DFT results

tetragonal Cs8Au5I [I-4, tetragonal] / DFT (r2SCAN) / plasma frequency: 0.99 eV / rms Fermi velocity: 1.48 ×10⁵ m/s / resistivity times mean free path: 77.6 ×10⁻¹⁶ Ω m² / lowest plasma frequency: 0.90 eV / highest plasma frequency: 1.04 eV / resistivity times mean free path along best axis: 72.4 ×10⁻¹⁶ Ω m²
cubic LaYMgAg [F-43m, cubic] / DFT (r2SCAN) / plasma frequency: 3.52 eV / rms Fermi velocity: 3.62 ×10⁵ m/s / resistivity times mean free path: 16.3 ×10⁻¹⁶ Ω m²
monoclinic ZrNb3Rh6 [P21/m, monoclinic] / DFT (r2SCAN) / plasma frequency: 3.05 eV / rms Fermi velocity: 2.89 ×10⁵ m/s / resistivity times mean free path: 17.3 ×10⁻¹⁶ Ω m² / lowest plasma frequency: 2.43 eV / highest plasma frequency: 3.68 eV / resistivity times mean free path along best axis: 12.3 ×10⁻¹⁶ Ω m²
trigonal Rh3Cu2Sb [P-3m1, trigonal] / DFT (r2SCAN) / plasma frequency: 4.36 eV / rms Fermi velocity: 4.01 ×10⁵ m/s / resistivity times mean free path: 11.5 ×10⁻¹⁶ Ω m² / lowest plasma frequency: 3.67 eV / highest plasma frequency: 4.67 eV / resistivity times mean free path along best axis: 10.4 ×10⁻¹⁶ Ω m²
hexagonal Co3InSn2 [P6/mmm, hexagonal] / DFT (r2SCAN) / plasma frequency: 2.48 eV / rms Fermi velocity: 3.70 ×10⁵ m/s / resistivity times mean free path: 31.2 ×10⁻¹⁶ Ω m² / lowest plasma frequency: 2.23 eV / highest plasma frequency: 2.91 eV / resistivity times mean free path along best axis: 25.2 ×10⁻¹⁶ Ω m²
cubic silicon [Ia-3, cubic] / DFT (r2SCAN) / plasma frequency: 0.61 eV / rms Fermi velocity: 2.53 ×10⁵ m/s / resistivity times mean free path: 361 ×10⁻¹⁶ Ω m²
monoclinic Ba2Sr3Ga4 [P21/c, monoclinic] / DFT (r2SCAN) / plasma frequency: 1.45 eV / rms Fermi velocity: 2.21 ×10⁵ m/s / resistivity times mean free path: 54.7 ×10⁻¹⁶ Ω m² / lowest plasma frequency: 0.99 eV / highest plasma frequency: 1.79 eV / resistivity times mean free path along best axis: 34.3 ×10⁻¹⁶ Ω m²
tetragonal Ti2IrIn [P4/mmm, tetragonal] / DFT (r2SCAN) / plasma frequency: 3.16 eV / rms Fermi velocity: 2.80 ×10⁵ m/s / resistivity times mean free path: 15.1 ×10⁻¹⁶ Ω m² / lowest plasma frequency: 2.25 eV / highest plasma frequency: 3.53 eV / resistivity times mean free path along best axis: 12.0 ×10⁻¹⁶ Ω m²
tetragonal Pd4AuHgAs [P4/mmm, tetragonal] / DFT (r2SCAN) / plasma frequency: 4.16 eV / rms Fermi velocity: 7.17 ×10⁵ m/s / resistivity times mean free path: 21.6 ×10⁻¹⁶ Ω m² / lowest plasma frequency: 3.98 eV / highest plasma frequency: 4.51 eV / resistivity times mean free path along best axis: 17.0 ×10⁻¹⁶ Ω m²
tetragonal Sr5In2Sn [I4/mcm, tetragonal] / DFT (r2SCAN) / plasma frequency: 1.54 eV / rms Fermi velocity: 2.35 ×10⁵ m/s / resistivity times mean free path: 55.9 ×10⁻¹⁶ Ω m² / lowest plasma frequency: 0.93 eV / highest plasma frequency: 1.76 eV / resistivity times mean free path along best axis: 44.3 ×10⁻¹⁶ Ω m²
tetragonal In2SnBi [P4mm, tetragonal] / r²SCAN+rVV10 / plasma frequency: 7.33 eV / rms Fermi velocity: 10.6 ×10⁵ m/s / resistivity times mean free path: 10.6 ×10⁻¹⁶ Ω m² / lowest plasma frequency: 6.34 eV / highest plasma frequency: 7.78 eV / resistivity times mean free path along best axis: 9.58 ×10⁻¹⁶ Ω m²
orthorhombic La2Pd2Ge [Immm, orthorhombic] / DFT (r2SCAN) / plasma frequency: 2.47 eV / rms Fermi velocity: 4.53 ×10⁵ m/s / resistivity times mean free path: 38.5 ×10⁻¹⁶ Ω m² / lowest plasma frequency: 2.19 eV / highest plasma frequency: 2.82 eV / resistivity times mean free path along best axis: 31.9 ×10⁻¹⁶ Ω m²
CrTiO4 [P21/c] / r²SCAN+U / plasma frequency: 0.59 eV / rms Fermi velocity: 1.53 ×10⁵ m/s / resistivity times mean free path: 242 ×10⁻¹⁶ Ω m² / lowest plasma frequency: 0.34 eV / highest plasma frequency: 0.79 eV / resistivity times mean free path along best axis: 149 ×10⁻¹⁶ Ω m²
monoclinic Y6As3PS2 [C2/m, monoclinic] / DFT (r2SCAN) / plasma frequency: 4.25 eV / rms Fermi velocity: 8.09 ×10⁵ m/s / resistivity times mean free path: 22.6 ×10⁻¹⁶ Ω m² / lowest plasma frequency: 4.23 eV / highest plasma frequency: 4.28 eV / resistivity times mean free path along best axis: 21.6 ×10⁻¹⁶ Ω m²
tetragonal PrMg12 [I4/mmm, tetragonal] / DFT (r2SCAN) / plasma frequency: 4.23 eV / rms Fermi velocity: 7.00 ×10⁵ m/s / resistivity times mean free path: 20.8 ×10⁻¹⁶ Ω m² / lowest plasma frequency: 3.50 eV / highest plasma frequency: 5.39 eV / resistivity times mean free path along best axis: 13.8 ×10⁻¹⁶ Ω m²
tetragonal TiPd14Ag [P4/mmm, tetragonal] / DFT (r2SCAN) / plasma frequency: 4.46 eV / rms Fermi velocity: 3.49 ×10⁵ m/s / resistivity times mean free path: 10.4 ×10⁻¹⁶ Ω m² / lowest plasma frequency: 3.89 eV / highest plasma frequency: 4.73 eV / resistivity times mean free path along best axis: 9.64 ×10⁻¹⁶ Ω m²
LaPtAlN [P4/nmm] / DFT (r2SCAN) / plasma frequency: 4.33 eV / rms Fermi velocity: 6.22 ×10⁵ m/s / resistivity times mean free path: 16.9 ×10⁻¹⁶ Ω m² / lowest plasma frequency: 4.30 eV / highest plasma frequency: 4.35 eV / resistivity times mean free path along best axis: 16.6 ×10⁻¹⁶ Ω m²
orthorhombic Sr3LaMn4O12 [Pmm2, orthorhombic] / r²SCAN+U / plasma frequency: 3.01 eV / rms Fermi velocity: 6.36 ×10⁵ m/s / resistivity times mean free path: 35.7 ×10⁻¹⁶ Ω m² / lowest plasma frequency: 0.67 eV / highest plasma frequency: 3.67 eV / resistivity times mean free path along best axis: 24.2 ×10⁻¹⁶ Ω m²
rhombohedral Sc4Ir2ZnGa [R-3m, rhombohedral] / DFT (r2SCAN) / plasma frequency: 3.89 eV / rms Fermi velocity: 5.00 ×10⁵ m/s / resistivity times mean free path: 17.4 ×10⁻¹⁶ Ω m² / lowest plasma frequency: 3.85 eV / highest plasma frequency: 3.91 eV / resistivity times mean free path along best axis: 17.3 ×10⁻¹⁶ Ω m²
tetragonal La2AgAu2 [P4/mbm, tetragonal] / DFT (r2SCAN) / plasma frequency: 3.90 eV / rms Fermi velocity: 4.29 ×10⁵ m/s / resistivity times mean free path: 14.8 ×10⁻¹⁶ Ω m² / lowest plasma frequency: 3.71 eV / highest plasma frequency: 3.99 eV / resistivity times mean free path along best axis: 14.4 ×10⁻¹⁶ Ω m²
monoclinic Ti2Pt4Zn3 [C2/m, monoclinic] / DFT (r2SCAN) / plasma frequency: 3.34 eV / rms Fermi velocity: 4.00 ×10⁵ m/s / resistivity times mean free path: 19.2 ×10⁻¹⁶ Ω m² / lowest plasma frequency: 2.41 eV / highest plasma frequency: 4.11 eV / resistivity times mean free path along best axis: 13.1 ×10⁻¹⁶ Ω m²
Pd [Im-3m] / DFT (r2SCAN) / plasma frequency: 8.29 eV / rms Fermi velocity: 5.69 ×10⁵ m/s / resistivity times mean free path: 4.56 ×10⁻¹⁶ Ω m² [measured: Pd (Fm-3m): plasma energy 5.46 eV (Drude fit by eye to infrared optical constants)]
orthorhombic Sc5Ga2 [Ibam, orthorhombic] / DFT (r2SCAN) / plasma frequency: 1.84 eV / rms Fermi velocity: 1.76 ×10⁵ m/s / resistivity times mean free path: 27.9 ×10⁻¹⁶ Ω m² / lowest plasma frequency: 1.61 eV / highest plasma frequency: 2.03 eV / resistivity times mean free path along best axis: 23.9 ×10⁻¹⁶ Ω m²
monoclinic Zr2Nb4Al3C3 [C2/c, monoclinic] / DFT (r2SCAN) / plasma frequency: 2.56 eV / rms Fermi velocity: 3.16 ×10⁵ m/s / resistivity times mean free path: 26.1 ×10⁻¹⁶ Ω m² / lowest plasma frequency: 1.87 eV / highest plasma frequency: 2.99 eV / resistivity times mean free path along best axis: 20.6 ×10⁻¹⁶ Ω m²
Lu2HfIr3 [P4/mmm] / DFT (r2SCAN) / plasma frequency: 4.54 eV / rms Fermi velocity: 6.12 ×10⁵ m/s / resistivity times mean free path: 16.2 ×10⁻¹⁶ Ω m² / lowest plasma frequency: 2.90 eV / highest plasma frequency: 6.70 eV / resistivity times mean free path along best axis: 8.40 ×10⁻¹⁶ Ω m²
orthorhombic Ca2AuGa [Amm2, orthorhombic] / DFT (r2SCAN) / plasma frequency: 4.50 eV / rms Fermi velocity: 4.85 ×10⁵ m/s / resistivity times mean free path: 13.3 ×10⁻¹⁶ Ω m² / lowest plasma frequency: 3.26 eV / highest plasma frequency: 5.35 eV / resistivity times mean free path along best axis: 9.95 ×10⁻¹⁶ Ω m²
hexagonal TiNiZn [P-62m, hexagonal] / DFT (r2SCAN) / plasma frequency: 2.99 eV / rms Fermi velocity: 2.50 ×10⁵ m/s / resistivity times mean free path: 15.7 ×10⁻¹⁶ Ω m² / lowest plasma frequency: 2.19 eV / highest plasma frequency: 4.15 eV / resistivity times mean free path along best axis: 9.15 ×10⁻¹⁶ Ω m²
orthorhombic Y2PtAuAl4 [Amm2, orthorhombic] / DFT (r2SCAN) / plasma frequency: 3.48 eV / rms Fermi velocity: 6.15 ×10⁵ m/s / resistivity times mean free path: 27.1 ×10⁻¹⁶ Ω m² / lowest plasma frequency: 2.41 eV / highest plasma frequency: 4.21 eV / resistivity times mean free path along best axis: 18.8 ×10⁻¹⁶ Ω m²
monoclinic Ca3Zn2Ge4 [C2/m, monoclinic] / DFT (r2SCAN) / plasma frequency: 2.86 eV / rms Fermi velocity: 6.32 ×10⁵ m/s / resistivity times mean free path: 39.0 ×10⁻¹⁶ Ω m² / lowest plasma frequency: 1.94 eV / highest plasma frequency: 3.33 eV / resistivity times mean free path along best axis: 29.8 ×10⁻¹⁶ Ω m²
monoclinic V6Mo [C2/m, monoclinic] / DFT (r2SCAN) / plasma frequency: 3.91 eV / rms Fermi velocity: 2.58 ×10⁵ m/s / resistivity times mean free path: 9.23 ×10⁻¹⁶ Ω m² / lowest plasma frequency: 3.55 eV / highest plasma frequency: 4.35 eV / resistivity times mean free path along best axis: 7.98 ×10⁻¹⁶ Ω m²
Ag2InAl [P4/mmm] / DFT (r2SCAN) / plasma frequency: 8.24 eV / rms Fermi velocity: 13.0 ×10⁵ m/s / resistivity times mean free path: 9.61 ×10⁻¹⁶ Ω m² / lowest plasma frequency: 7.23 eV / highest plasma frequency: 8.71 eV / resistivity times mean free path along best axis: 8.61 ×10⁻¹⁶ Ω m²
orthorhombic MnIr2Al8 [Immm, orthorhombic] / DFT (r2SCAN) / plasma frequency: 2.74 eV / rms Fermi velocity: 5.64 ×10⁵ m/s / resistivity times mean free path: 40.0 ×10⁻¹⁶ Ω m² / lowest plasma frequency: 1.50 eV / highest plasma frequency: 4.11 eV / resistivity times mean free path along best axis: 19.2 ×10⁻¹⁶ Ω m²